Computed values

MACE-MPA-0 (machine-learned potential) predicts that tetragonal CuZn2AlTe4 (I-42m) has a bulk modulus K of 46 GPa. N12 gives rhombohedral Li2MgZnH6 (R3) (at a pressure of 6 GPa) a V/N of 7.7 Å³ per atom. vdW-DF-C09 predicts that tetragonal Zr2Ti2PbSn (I4mm) (remark: doubtful: it includes the strain energy of another functional's geometry) has an E_form of -0.32 eV/atom. MACE-MPA-0 (machine-learned potential) gives Sr2ZnO2ClBr (I4mm) a minimum optical phonon frequency ω_min at the Γ point (imaginary modes negative) of 69.12 cm^-1. DFT-HSE06 gives cubic Na2CaZnF6 (Fm-3m) a minimum optical phonon frequency ω_min at the Γ point (imaginary modes negative) of -135.8 cm^-1. GW (G0W0 from r2SCAN) predicts that monoclinic MgCd2SeTe2 (Cm) (at a pressure of 4 GPa) has a calculated E_g of 2.47 eV. MS-B86bl gives cubic HfAuCu4 (F-43m) (at a pressure of 2 GPa) a V/N of 13.3 Å³ per atom. rVV10 gives monoclinic ZrPt2S6 (C2/m) an E_form of -0.82 eV/atom. DFT-PBEsol gives MgYPd2 (P4/mmm) a second-order elastic constant C13 of 84.85 GPa, a second-order elastic constant C33 of 147.3 GPa, a second-order elastic constant C44 of 39.16 GPa, a ħω_p (directional average) of 5.652 eV, a basal-plane Drude plasma energy ħω_p of 5.423 eV and an ω_p ∥ c of 6.084 eV. DFT-PBEsol predicts that tetragonal Ti3MnFe2 (P4/mmm) (at a pressure of 8 GPa) has a total magnetic moment per atom of 0.04 μ_B/atom. DFT-HSE06 gives monoclinic CsRb2AuC4N4 (Cc) a maximum zone-centre vibrational frequency of the computational cell of 2189 cm^-1 and a mixing energy relative to Cs3AuC4N4 and Rb3AuC4N4 in the R3c structure of 2.468 meV/atom. DFT-r2SCAN gives monoclinic K3EuBi2S6 (C2/m) a N(E) within ~0.4 eV of E_F of 0.395 states/eV per atom, a spin polarisation of the electronic states near the Fermi level of 49.30 % and a highest spin moment of any atom of 6.382 μB. LC-ωPBE gives ZnSe (R3m) (+1% biaxial strain in the (0001) plane) a calculated E_g of 7.09 eV. Experiment gives unstrained ZnSe (zincblende, F-43m) a band gap of 2.67 eV. MACE-MPA-0 (machine-learned potential) predicts that trigonal Sr3FeNb2O9 (P-3m1) has a second-order elastic constant C11 of 176.1 GPa, a second-order elastic constant C12 of 110.0 GPa, a second-order elastic constant C13 of 85.61 GPa, a second-order elastic constant C33 of 207.0 GPa and a second-order elastic constant C44 of -12.00 GPa. DFT (LDA) predicts that RbIn2ClBr2 (I4/mmm) has a V/N of 32.3 Å³ per atom. HISS gives cubic MgGdCu2 (Fm-3m) a second-order elastic constant C44 of 25.28 GPa, a highest spin moment of any atom of 7.272 μB, a Hill-averaged Poisson ratio of 0.321, a longitudinal acoustic velocity (polycrystalline average) of 3.891 km/s, a speed of sound (shear waves, polycrystal) of 1.999 km/s and a Θ_D (elastic) of 248.8 K. DFT-r2SCAN gives hexagonal Mg3BAsO3 (P6_3/mmc) a minimum optical phonon frequency ω_min at the Γ point (imaginary modes negative) of -255.8 cm^-1, an average electronic part of the relative permittivity of 5.923 and an orientationally averaged refractive index in the long-wavelength limit of 2.434. DFT-HSE06 gives orthorhombic PtTe (Cmcm) a V/N of 22.1 Å³ per atom. In experiments on PtTe (P63/mmc), the volume is 19.93 Å³/atom (diffraction). r2SCAN+D3(BJ)-ATM gives Hf2ZrSnSe8 (P3m1) (+3.6% shear strain between [11-20] and [0001]) a calculated E_g of 0.65 eV. DFT-r2SCAN gives Sr3Ca3SnS8 (R-3m) (+3% uniaxial strain along [11-20], other dimensions held) (remark: without LO-TO splitting) a highest-frequency Γ mode without LO–TO splitting of 267 cm^-1. HISS+SOC gives HfPdAgAl (F-43m) a N(E) within ~0.2 eV of E_F of 0.285 states/eV per atom and a mean Fermi speed of 6.689 10⁵ m/s. SG4 gives rhombohedral BeHgZn3S5 (R3m) a V/N of 19.3 Å³ per atom. r2SCAN+D3(BJ) predicts that orthorhombic BiNO2F6 (Cmmm) (at a pressure of 3 GPa) (remark: without LO-TO splitting) has a highest-frequency Γ mode without LO–TO splitting of 2455 cm^-1. HSE06+BSE predicts that BiPO4 (Cmcm) (at 8 GPa) has a binding energy of the first direct exciton of 0.469 eV, a lowest optically allowed excitonic transition energy of 5.032 eV and a refractive index at λ = 589 nm from the Bethe–Salpeter equation of 2.166. PET-OMAD-S (machine-learned potential) gives tetragonal ScTiP2 (I4_1/amd) a V/N of 16.3 Å³ per atom. DFT-r2SCAN predicts that cubic platinum pernitride (Pa-3) (+2.4% biaxial strain parallel to (001)) (remark: without LO-TO splitting) has a highest-frequency Γ mode without LO–TO splitting of 869 cm^-1. In the lab, unstrained PtN2 (Pa-3) shows a highest zone-centre phonon of 892 cm⁻¹ (Raman). DFT (LDA) gives tetragonal SrCu2Si2 (I4/mmm) a calculated E_g of 0.00 eV. SevenNet-0 (machine-learned potential) gives tetragonal La2AsS (P4/mmm) a G_H of 27.80 GPa, a modulus of elasticity (Hill average) of 74.10 GPa, a second-order elastic constant C11 of 109.8 GPa, a second-order elastic constant C12 of 72.48 GPa, a second-order elastic constant C13 of 36.76 GPa and a second-order elastic constant C33 of 152.1 GPa. mBEEF gives BaSr3Mg2P4 (Cm) an E_form of -1.18 eV/atom. DFT-r2SCAN predicts that ZnGaPO (Pca21) has a minimum optical phonon frequency ω_min at the Γ point (imaginary modes negative) of 84.90 cm^-1, an average electronic part of the relative permittivity of 7.198 and an orientationally averaged refractive index in the long-wavelength limit of 2.683. PET-MAD-S 1.6+D3(BJ) (machine-learned potential) gives orthorhombic InGa2P3 (C222) an E_form of -0.44 eV/atom. DFT-r2SCAN predicts that monoclinic Sn2Pt2S7Te (Cm) (shear strain of +3.6% between the [001] and [010] directions) has a minimum optical phonon frequency ω_min at the Γ point (imaginary modes negative) of 71.07 cm^-1.